Computed values

With PBE, we obtain for ZrSi2O6 (C2) an atomic volume of 16.3 Å³ per atom.
With PET-OMat-S (machine-learned potential), we obtain for Tl3SbCl6 (Fm-3m) (6 GPa) an atomic volume of 29.6 Å³ per atom.
Calculations on Cs2Pb2Br3Cl3 (R-3m) (+1% biaxial strain in the (0001) plane) with rev-vdW-DF2 yield an atomic volume of 40.3 Å³ per atom.
With PBEsol, we obtain for Ba2CaWO6 (barium calcium tungsten oxide) (I4/m) ((110) in-plane biaxial strain of -3%) an atomic volume of 14.1 Å³ per atom. Experiment gives unstrained Ba2CaWO6 (I4/m) a volume of 14.81 Å³/atom (diffraction).
With vdW-DF-cx, we obtain for ZrVSi2 (zirconium vanadium silicide) (Immm) an atomic volume of 15.6 Å³ per atom.
With PET-MAD-S 1.6 (machine-learned potential), we obtain for Cs2TiWI6 (cesium titanium tungsten iodide) (P-3m1) an atomic volume of 37.2 Å³ per atom.
With PBE, we obtain for RhPd2 (C2/m) (-1.5% uniaxial strain along [100]) an atomic volume of 14.8 Å³ per atom.
With GFN1-xTB (tight binding), we obtain for beta-Si3N4 (P6_3/m) ((11-20) in-plane biaxial strain of +3%) an atomic volume of 11.7 Å³ per atom. When unstrained Si3N4 (P63/m) is measured, the volume is 10.40 Å³/atom (295 K, diffraction).